Formula	Space group	Case	Method	Remark	Result	observed
Ag2HgGeS2Te2	Fmm2	Sb substituting for Te, 1 in 8	WC	doubtful: it includes the strain energy of another functional's geometry	energy of substitution 0.40 eV	-
tetragonal AuIrTi4	P4/mmm	platinum on the iridium site, 1 in every 4 substituted	DFT (PBEsol)	-	DOS within ~0.4 eV of E_F 0.668 states/eV per atom	-
(001) tetragonal AlNi8 surface	I4/mmm	7.0 Å thick layer	EAM (force field)	-	surface energy γ 2.03 J/m2	-
Rb2NbCl6	Fm-3m	I substituting for Cl, 1 in 24	rVV10	-	DOS within ~0.4 eV of E_F 0.795 states/eV per atom	-
(11-20) rhombohedral CrRbSe2 surface	R3m	5.7 Å thick layer	PET-OMat-S (machine-learned potential)	-	surface energy γ 0.35 J/m2	-
MgScGa	P-62m	(10-10) surface, 18.1 Å film	SG4	doubtful: it includes the strain energy of another functional's geometry	surface energy γ 1.54 J/m2	-
(110) B2 CdDy surface	-	7.9 Å thick layer	DFT (PBEsol)	-	DOS within ~0.2 eV of E_F 4.266 states/eV per atom; spin polarisation of the electronic states near the Fermi level -74.43 %; largest atomic spin magnetic moment 4.611 μ_B	-
AuBi	Fm-3m	(110) surface, 6.2 Å film	DFT (PBEsol)	-	surface energy γ 0.58 J/m2	-
tetragonal SnRh2Cr	I4/mmm	neutral rhodium on the tin site, 32-atom supercell, elemental reference states	r²SCAN+rVV10	doubtful: it includes the strain energy of another functional's geometry	formation energy 2.24 eV	-
α-zinc silicate	-	gold on the zinc site (site 1 of 2), 1 in every 12 substituted	DFT-LDA	-	M_tot per cell 1 μ_B; largest atomic spin magnetic moment 0.413 μ_B	-
trigonal AlGaSeS	P3m1	-	PET-OMAD-S+D3(BJ) (machine-learned potential)	-	lowest Γ-point phonon frequency excluding acoustic modes (imaginary reported as negative) 53.80 cm^-1	-
monoclinic Al5Zn	P2/m	-	DFT-LDA	-	DOS within ~0.4 eV of E_F 0.359 states/eV per atom	-
rhombohedral InCd3ScO6	R3m	lead on the indium site, 1 in every 4 substituted	DFT (PBEsol)	-	energy of substitution 1.55 eV	-
tetragonal TiZrBa2O6	P4mm	scandium on the titanium site, 1 in every 4 substituted	HSE06 hybrid DFT	doubtful: the moment doesn't fit the electron count, so bands are partly filled on this k-mesh	theoretical widest band gap in the vicinity of the Fermi level 4.007 eV; theoretical occupied-unoccupied gap 0.000 eV; M_tot per cell 0.500 μ_B; largest atomic spin magnetic moment 0.137 μ_B	undoped TiZrBa2O6 (alloy, Pm-3m): band gap = 3.3 eV (diffuse reflectance)
(001) tetragonal AgAu2 surface	I4/mmm	12.3 Å thick layer	HSE06 hybrid DFT	-	DOS within ~0.2 eV of E_F 0.203 states/eV per atom	-
(001) orthorhombic cesium permanganate surface	Pnma	7.9 Å thick layer	HISS+SOC	-	CBM depth below vacuum 4.70 eV	-
Hf3S2SeTe3	-	neutral sulfur vacancy defect in a sheet, cell size N_atoms = 36	DFT-LDA	doubtful	M_tot per cell 0.000 μ_B	-
HfW2RuO8	Cmm2	(010) surface, 10.3 Å film	r²SCAN+rVV10	-	work function 4.17 eV	-
tetragonal Ga2SiS	I-42d	germanium on the gallium site, 1 in every 20 substituted	DFT (PBEsol)	-	energy of substitution 1.25 eV	-
BaMgAu2Zn	I-4m2	(100) surface, 6.5 Å film	DFT (PBEsol)	-	work function 3.37 eV	-
Mn2AsSb	P-6m2	(11-20) surface, 3.7 Å film	PBEsol+DMFT	-	theoretical electronic band gap 0.00 eV	-
Hf4ZrSe10	C2/m	-	rVV10	-	theoretical minimum direct energy gap 0.750 eV	-
SrCu3O4	P4/mmm	neutral Sr vacancy, 32-atom cell, from the pure elements	HSE06 hybrid DFT	doubtful: it includes the strain energy of another functional's geometry	formation energy 7.22 eV	-
(100) orthorhombic Cu2GeSSe2 surface	Cmc2_1	11.5 Å thick layer	r²SCAN+rVV10	-	VBM depth below vacuum 4.93 eV	-
Ga2AsSb	Pmn21	Al substituting for Ga (next to 1 As and 3 Sb), 1 in 16	HSE06 hybrid DFT	-	theoretical widest band gap in the vicinity of the Fermi level 0.723 eV; theoretical occupied-unoccupied gap 0.723 eV	undoped GaAs0.5Sb0.5 (alloy, F-43m): band gap = 0.81 eV
cubic GaCoRhHf	F-43m	-	OFR2	-	total magnetic moment per atom 0.25 μB per atom	-
trigonal Hf3S5Te	P3m1	bismuth on the tellurium site, 1 in every 4 substituted	rVV10	-	energy of substitution 1.19 eV	-
hexagonal PtZrSi	P6_3mc	copper on the platinum site, 1 in every 12 substituted	DFT (PBEsol)	-	DOS within ~0.4 eV of E_F 0.307 states/eV per atom	-
(100) orthorhombic lead dioxide surface	Pnma	16.3 Å thick layer	PBEsol+D3(BJ)	doubtful: it includes the strain energy of another functional's geometry	surface energy γ 0.93 J/m2	-
tetragonal PtRh3	I4/mmm	-	HSEsol	-	theoretical electronic band gap 0.00 eV	-
monoclinic TlCaBr3	P2_1/m	sheet, 1-layer slab	TASK	doubtful	electron effective mass 2.05 m0	-
(110) tetragonal Pd4MnTi3 surface	P4/mmm	6.5 Å thick layer	DFT (PBEsol)	-	work function 4.54 eV	-